Simulation summary

Crystal	Symmetry	System	Theory	Remark	Result	experiment
tetragonal Fe6SnGe	P4/mmm, no. 123	-	r2SCAN meta-GGA	-	lowest Γ-point phonon frequency excluding acoustic modes (imaginary reported as negative) 123.3 1/cm	-
monoclinic H2HgF4	C2/m, no. 12	at 1.5 GPa	r2SCAN+D3(BJ)	doubtful: two programs disagree under rVV10; without LO-TO splitting	highest optical phonon frequency at Γ 2531 1/cm	-
trigonal B4NP2Sb	P3m1, no. 156	-	PET-OMat-S (machine-learned potential)	without LO-TO splitting	highest optical phonon frequency at Γ 882 1/cm	-
CdHg3Te4	R3m	at 1 GPa	HISS	-	computed E_gap 0.6 eV	-
cubic Ir2ZnGa	Fm-3m, no. 225	-	r2SCAN meta-GGA	-	average volume per atom 14 Å³ per atom	-
monoclinic LaHSe2	P21/m, no. 11	on the lattice of LaHS2	DFT (PBEsol)	-	lowest Γ-point phonon frequency excluding acoustic modes (imaginary reported as negative) -188.7 1/cm; ε∞ (isotropic average) 7.580; isotropically averaged refractive index n(λ → ∞) 2.753	-
hexagonal BaPt2Cu3	P6/mmm, no. 191	-	PET-OMat-S (machine-learned potential)	-	average volume per atom 18 Å³ per atom	-
rhombohedral GaN	R3m, no. 160	at 7.5 GPa	DFT (PBEsol)	without LO-TO splitting	highest optical phonon frequency at Γ 734 1/cm	GaN (F-43m) at ambient pressure: highest zone-centre phonon 552 cm⁻¹
orthorhombic ZnPt2In	Cmcm, no. 63	-	DFT (PBEsol)	-	density of electronic states g(E) within roughly 0.2 eV on either side of the Fermi level 0.252 states/eV per atom	-
cubic In2MnZnF6	Fm-3m, no. 225	+1% biaxial strain in the (110) plane	MACE-MPA-0 (machine-learned potential)	-	average volume per atom 16 Å³ per atom	-
trigonal PtSnO	P3m1, no. 156	-	rVV10	doubtful: the cell is unstable against strain in DFT	second-order elastic constant C11 120.0 GPa; second-order elastic constant C12 101.2 GPa; second-order elastic constant C13 46.16 GPa; second-order elastic constant C33 70.54 GPa; second-order elastic constant C44 -25.36 GPa	-
rhombohedral Tl2Ga2AlN5	R3m, no. 160	-	PET-OMAD-S (machine-learned potential)	without LO-TO splitting	highest optical phonon frequency at Γ 727 1/cm	-
tetragonal ScGa2AlN4	P-4m2, no. 115	-3% biaxial strain in the (110) plane, other dimensions held	optB88-vdW	-	computed E_gap 2.5 eV	-
RbYIn2F6	R3	at 1.5 GPa	DFT (PBEsol)	without LO-TO splitting	highest optical phonon frequency at Γ 450 1/cm	-
trigonal Sn4HfS4Se6	P3m1, no. 156	on the lattice of Sn4GeS4Se6	r2SCAN+D3(BJ)	-	lowest Γ-point phonon frequency excluding acoustic modes (imaginary reported as negative) 13.56 1/cm	-
orthorhombic HgBe3S2Se2	Pmm2, no. 25	+0.8% biaxial strain in the (001) plane	LAK	-	average volume per atom 19 Å³ per atom	-